Simulation summary

fluorite-type CoSi2 (space group Fm-3m) (-1.2% uniaxial strain along [111]) was studied in PBEsol (remark: without LO-TO splitting), where its highest-frequency Γ mode without LO–TO splitting equals 354 cm^-1.

Within PBEsol, NiHf2 (space group Fm-3m) is found to have a mean atomic volume of 19.1 Å^3/atom. When NiHf2 (I4/mcm) is measured, the volume is 17.95 Å³/atom (diffraction).

layered hexagonal AlN (relaxed from P63/mmc) was studied in PBEsol, where its transverse wave speed cT in a polycrystalline solid equals 5.939 km s⁻¹ and its elastic Debye temperature θD equals 919.1 K. In the lab, AlN (P63mc) shows a transverse speed of sound of 6360 m/s and a Debye temperature of 950 K.

Within MACE-MPA-0 (machine-learned potential), Fe2Co4InSi (space group R-3m) (+2% equibiaxial strain in (0001)) is found to have a total energy per atom referenced to zero strain of 10.95 meV/atom and an avg. in-plane stress (+ = tension) of 7.035 GPa.

EuTiO2S (space group P4/mmm) was studied in PBEsol, where its a equals 3.913 Å, its cell length c equals 4.784 Å, its crystallographic density Dx equals 5.982 g/cm³ and its ⟨dNN⟩ equals 2.206 Å.

Within PBEsol, ordered K0.5Rb0.5YCdAs2 (space group Cm) (+1.5% equibiaxial strain in (001)) (remark: doubtful) is found to have a me* of 0.34 m_e.

CrTiNbN3 (space group P-3m1) (0% unlike-species pairs, P-3m1 ordering) was studied in PET-OMat-S (machine-learned potential), where its formation energy equals -1.04 eV atom⁻¹.

Within PET-MAD-S 1.6 (machine-learned potential), a 2D slab of GaS (in the unit cell of GaSe) (remark: without LO-TO splitting) is found to have a highest-frequency Γ mode without LO–TO splitting of 336 cm^-1.

Within PBE, Zr2GeSiO8 (space group I-4) is found to have a computed smallest direct gap of 4.220 eV.

Ba2TiSnO6 (space group Amm2) (uniaxial [001] strain of +0.8%) was studied in PBEsol (remark: doubtful), where its orientationally averaged effective hole mass (harmonic average) equals 1.082 m_e.

ZrTa4C5 (space group C2/m) (+0.8% biaxial strain in the (001) plane) was studied in r2SCAN, where its a equals 10.65 Å, its unit-cell edge length b equals 3.210 Å, its cell length c equals 7.792 Å, its crystallographic density Dx equals 12.55 g/cm³, its ⟨dNN⟩ equals 2.228 Å and its minimum distance from Zr to its nearest neighbors equals 2.293 Å.

Al3As2Sb (space group I-4m2) was studied in PET-MAD-S 1.6 (machine-learned potential), where its lowest Γ-point phonon frequency excluding acoustic modes (imaginary reported as negative) equals 75.16 cm^-1.